Computed values

| formula | symmetry | system | measured | functional | remark | V/N [Å3/atom] |
|---|---|---|---|---|---|---|
| tetragonal GeS2 | I-42d | - | volume = 22.88 Å³/atom (diffraction) | DFT-PBEsol | - | 23.4 |
| In4BiSb3 | P-43m | - | - | DFT-PBEsol | - | 35.4 |
| Hf2 N1 Se1 | P6_3/mmc | - | - | BLYP | - | 16.3 |
| Al2 Ga2 N3 P1 | P3m1 | +1.6% biaxial strain parallel to (0001) | - | DFT (r2SCAN) | - | 13.1 |
| As5 B2 Ga2 In1 | R3m | at 1.5 gigapascals | - | SevenNet-0 (machine-learned potential) | - | 19.8 |
| C1 N2 Nb1 V2 | Imm2 | - | - | hybrid DFT (HSE06) | - | 10.1 |
| Al2 Mo1 | P2/m | - | - | DFT (r2SCAN) | - | 15.3 |
| Be1 O1 | P4_2/mnm | +4.5% biaxial strain parallel to (110) | unstrained Be1 O1 (P42/mnm): volume = 6.97 Å³/atom (diffraction) | optPBE-vdW | - | 7.8 |
| ilmenite-type LiNbO3 | R-3 | -0.5% biaxial strain in the (0001) plane | unstrained LiNbO3 (R-3): volume = 11.26 Å³/atom (diffraction) | DFT-PBEsol | - | 11.0 |
| Cd1 Cu2 Se3 Sn1 Te1 | Cm | -1.5% biaxial strain parallel to (010) | - | DFT (LDA) | - | 24.4 |
| Ca1 Cu2 Ge2 Y1 | P-3m1 | - | - | DFT (r2SCAN) | doubtful: it relaxed to a cell whose proportions differ from the given one's by over 8% | 20.0 |
| As1 Ga1 Na1 | C2/m | - | - | DFT (r2SCAN) | - | 23.2 |